LaAg2 (Imma) (+3% biaxial strain in the (010) plane) was studied in r2SCAN, where its calculated bandgap energy equals 0.00 eV.
A 2D sheet of ZrSnSe4 (uniaxial strain εyy = +1%, y in-plane and ⊥ shortest lattice vector) was studied in PBEsol, where its unit-cell edge length a equals 3.700 Å, its b-axis length equals 6.766 Å, its mean nearest-neighbour (NN) spacing equals 2.684 Å, its thickness between the outermost atoms equals 3.186 Å, its shortest Zr–neighbor distance in the first coordination shell equals 2.674 Å and its longest Zr bond length in the first coordination shell equals 2.723 Å.
NaCl-type InTe (biaxially strained by +1% in the (001) plane, cell otherwise fixed) was studied in r2SCAN, where its DOS near EF (about ±0.2 eV) equals 0.482 states/eV per atom, its E_strained − E_unstrained equals 1.880 meV atom⁻¹ and its direction-averaged in-plane stress σip (positive for tension) equals 0.924 GPa.
Within PBE, Cs2CuSbF6 (P4/mmm) (remark: doubtful: the gap is so narrow that the bands may be crossed or inverted) is found to have a calculated bandgap energy of 0.07 eV.
Within PBE, cubic SnP (+1.5% uniaxial deformation along [001]) is found to have a volume per atom of 22.0 Å³ per atom.
GaSb (R-3m) was studied in r2SCAN, where its calculated bandgap energy equals 0.00 eV. In the lab, GaSb (zincblende, F-43m) shows a band gap of 0.81 eV (4 K).
L12 Ni3Fe (Pm-3m) was studied in PBEsol (remark: without LO-TO splitting), where its highest Γ-point phonon frequency equals 287 1/cm.
Within PBEsol, Hf4N3 (I4/mmm) (-0.75% uniaxial deformation along [001]) is found to have a unit-cell edge length a of 4.494 Å, a c-axis lattice parameter of 8.964 Å, a density of 13.87 g/cm^3, a mean nearest-neighbour (NN) spacing of 2.203 Å, a shortest Hf–neighbor distance in the first coordination shell of 2.151 Å and a longest Hf bond length in the first coordination shell of 2.249 Å.
Within PBEsol, GaAl (R-3m) (-2% biaxial strain in the (0001) plane) (remark: doubtful) is found to have a Fermi velocity averaged over the Fermi surface of 14.25 10⁵ m/s.
Within rev-vdW-DF2, h-BN (+3.6% [1-100] uniaxial strain, lateral dimensions fixed) is found to have a calculated bandgap energy of 3.31 eV. Experiment gives unstrained BN (hexagonal, P63/mmc) a band gap of 6.4 eV (approximate).
Within r2SCAN, CrSBr (Pmmn) (ferromagnetic (010) sheets with alternating magnetization) is found to have a calculated bandgap energy of 0.87 eV. In experiments on CrSBr (Pmmn), the band gap is 1.5 eV (single crystal, direct, approximate value).
NaMoC3 (Pm-3m) was studied in PET-MAD-S 1.6 (machine-learned potential), where its volume per atom equals 13.4 Å³ per atom.